Simulation summary

Compound	Space group	Functional	Volume [Å3/atom]	expt.
RaF2	Fm-3m	r2SCAN0	21.5	volume = 21.52 Å³/atom (diffraction)
Cs2NaAlF6	Fm-3m, cubic	r2SCAN0	15.7	Cs2NaAlF6 (R-3m): volume = 16.42 Å³/atom (diffraction)